DFT results

DFT (r2SCAN) gives tetragonal BaScSe2F (P4/mmm) an ω_max of 456 cm⁻¹, a maximum ωLO(Γ) of 438 cm⁻¹, a DOS-weighted average phonon frequency ωav of 159 cm⁻¹, a θD (from mean phonon frequency) of 304 K, a max. phononic bandgap width of 24 cm⁻¹ and a zero-point vibrational energy of 29.5 meV atom⁻¹.
r2SCAN+rVV10 gives monoclinic Zn(N3)2 (P21/c) an ω_max of 2278 cm⁻¹, a DOS-weighted average phonon frequency ωav of 583 cm⁻¹, a θD (from mean phonon frequency) of 1119 K, a max. phononic bandgap width of 797 cm⁻¹, a zero-point vibrational energy of 108.5 meV atom⁻¹ and a specific heat at constant volume at 298 K of 0.771 J g⁻¹ K⁻¹.
r2SCAN+rVV10 gives monoclinic NiSiSe3 (C2/m) an ω_max of 476 cm⁻¹, a DOS-weighted average phonon frequency ωav of 208 cm⁻¹, a θD (from mean phonon frequency) of 400 K, a max. phononic bandgap width of 67 cm⁻¹, a zero-point vibrational energy of 38.7 meV atom⁻¹ and a specific heat at constant volume at 298 K of 0.347 J g⁻¹ K⁻¹.
DFT (r2SCAN) gives monoclinic Ti2O(PO4)2 (C2/m) an ω_max of 1254 cm⁻¹, a maximum ωLO(Γ) of 1254 cm⁻¹, a DOS-weighted average phonon frequency ωav of 500 cm⁻¹, a θD (from mean phonon frequency) of 959 K, a max. phononic bandgap width of 208 cm⁻¹ and a zero-point vibrational energy of 93.0 meV atom⁻¹.
r2SCAN+U predicts that VO2(M1) (P21/c) has an ω_max of 826 cm⁻¹, a DOS-weighted average phonon frequency ωav of 383 cm⁻¹, a θD (from mean phonon frequency) of 735 K, a max. phononic bandgap width of 13 cm⁻¹, a zero-point vibrational energy of 71.3 meV atom⁻¹ and a specific heat at constant volume at 298 K of 0.672 J g⁻¹ K⁻¹. When VO2 (P21/c) is measured, the Debye temperature is 750 K (semiconducting (low-temperature), 150 to 300 K, calorimetric, heat capacity).
r2SCAN+U predicts that clinopyroxene NaGe2VO6 has an ω_max of 924 cm⁻¹, a maximum ωLO(Γ) of 923 cm⁻¹, a DOS-weighted average phonon frequency ωav of 392 cm⁻¹, a θD (from mean phonon frequency) of 753 K, a max. phononic bandgap width of 169 cm⁻¹ and a zero-point vibrational energy of 73.0 meV atom⁻¹.
DFT (r2SCAN) predicts that tetragonal ZnAl2GeN4 (I-42m) has an ω_max of 858 cm⁻¹, a maximum ωLO(Γ) of 858 cm⁻¹, a DOS-weighted average phonon frequency ωav of 475 cm⁻¹, a θD (from mean phonon frequency) of 911 K, a max. phononic bandgap width of 33 cm⁻¹ and a zero-point vibrational energy of 88.3 meV atom⁻¹.
DFT (r2SCAN) gives CrGe (P213) an ω_max of 292 cm⁻¹, a DOS-weighted average phonon frequency ωav of 175 cm⁻¹, a θD (from mean phonon frequency) of 336 K, a max. phononic bandgap width of 0 cm⁻¹, a zero-point vibrational energy of 32.5 meV atom⁻¹ and a specific heat at constant volume at 298 K of 0.375 J g⁻¹ K⁻¹. In experiments on it, the Debye temperature is 480 K (single crystal, calorimetric, T^3 term of the specific heat below 10 K).
r2SCAN+rVV10 predicts that monoclinic Ba6TeSe2S3 (C2/m) has an ω_max of 235 cm⁻¹, a maximum ωLO(Γ) of 235 cm⁻¹, a DOS-weighted average phonon frequency ωav of 111 cm⁻¹, a θD (from mean phonon frequency) of 214 K, a max. phononic bandgap width of 0 cm⁻¹ and a zero-point vibrational energy of 20.7 meV atom⁻¹.
r2SCAN+U predicts that Ca3Mg2Fe(CO3)6 (P-1) has an ω_max of 1577 cm⁻¹, a maximum ωLO(Γ) of 1570 cm⁻¹, a DOS-weighted average phonon frequency ωav of 564 cm⁻¹, a θD (from mean phonon frequency) of 1082 K, a max. phononic bandgap width of 296 cm⁻¹ and a zero-point vibrational energy of 104.8 meV atom⁻¹.
r2SCAN+rVV10 gives K2PdBrCl3 (Amm2) an ω_max of 335 cm⁻¹, a maximum ωLO(Γ) of 335 cm⁻¹, a DOS-weighted average phonon frequency ωav of 143 cm⁻¹, a θD (from mean phonon frequency) of 274 K, a max. phononic bandgap width of 60 cm⁻¹ and a zero-point vibrational energy of 26.6 meV atom⁻¹.
DFT (r2SCAN) predicts that cubic MgZrIrIn (F-43m) has an ω_max of 316 cm⁻¹, a maximum ωLO(Γ) of 300 cm⁻¹, a DOS-weighted average phonon frequency ωav of 170 cm⁻¹, a θD (from mean phonon frequency) of 326 K, a max. phononic bandgap width of 64 cm⁻¹ and a zero-point vibrational energy of 31.6 meV atom⁻¹.
r2SCAN+rVV10 gives rhombohedral HgMnTe2 (R3m) an ω_max of 230 cm⁻¹, a DOS-weighted average phonon frequency ωav of 98 cm⁻¹, a θD (from mean phonon frequency) of 188 K, a max. phononic bandgap width of 77 cm⁻¹, a zero-point vibrational energy of 18.2 meV atom⁻¹ and a specific heat at constant volume at 298 K of 0.190 J g⁻¹ K⁻¹.
r2SCAN+rVV10 predicts that monoclinic Sn2OF2 (C2/m) has an ω_max of 675 cm⁻¹, a DOS-weighted average phonon frequency ωav of 214 cm⁻¹, a θD (from mean phonon frequency) of 411 K, a max. phononic bandgap width of 42 cm⁻¹, a zero-point vibrational energy of 39.9 meV atom⁻¹ and a specific heat at constant volume at 298 K of 0.380 J g⁻¹ K⁻¹.
DFT (r2SCAN) predicts that trigonal Sr3Al3NbSi2O14 (P321) has an ω_max of 1049 cm⁻¹, a maximum ωLO(Γ) of 1049 cm⁻¹, a DOS-weighted average phonon frequency ωav of 432 cm⁻¹, a θD (from mean phonon frequency) of 829 K, a max. phononic bandgap width of 27 cm⁻¹ and a zero-point vibrational energy of 80.3 meV atom⁻¹.
DFT (r2SCAN) predicts that cubic Na2MoO4 (Fd-3m) has an ω_max of 918 cm⁻¹, a maximum ωLO(Γ) of 916 cm⁻¹, a DOS-weighted average phonon frequency ωav of 347 cm⁻¹, a θD (from mean phonon frequency) of 666 K, a max. phononic bandgap width of 413 cm⁻¹ and a zero-point vibrational energy of 64.6 meV atom⁻¹.